First-principles data

Compound	Space group	Functional	Mean atomic volume [Å³/atom]	measured
CoLaPdSi2	I-4m2, No. 119	r²SCAN	17.4	-
Ga3NO3	R-3m, No. 166	r²SCAN	10.2	-
BaBr5TlZn	C2/c, No. 15	r2SCAN+rVV10	37.6	-
As4La2MnNi3	P-4m2, No. 115	r²SCAN	17.7	-
As2CaNi2Y	P-3m1, No. 164	r²SCAN	18.7	-
BeNa2O4Si	P21/c, No. 14	r²SCAN	10.7	BeNa2O4Si (Pca21): volume 10.51 Å³/atom (diffraction)
FHgO4Tc	C2/m, No. 12	r2SCAN+rVV10	17.5	-
CaMnOSe	Pca21, No. 29	r²SCAN	19.7	-
AuBa8Pd3	R-3m, No. 166	r2SCAN+rVV10	44.9	-
C13H8AuN3S2	C2	r2SCAN+rVV10	11.9	-
RaGdSi4N7	P63mc	r²SCAN	12.4	-
C13H8Cu2N3O4	Cc, No. 9	r2SCAN+rVV10	10.6	-
C8H5BrCl3N3	P21/m, No. 11	r2SCAN+rVV10	13.3	-
Al5CuLa	P4/mmm, No. 123	r²SCAN	19.1	-
Br6CrLiNa2	R3, No. 146	r2SCAN+U+rVV10	27.0	-
C5H8Cu2N4	Pna21, No. 33	r2SCAN+rVV10	10.2	volume 10.85 Å³/atom (diffraction)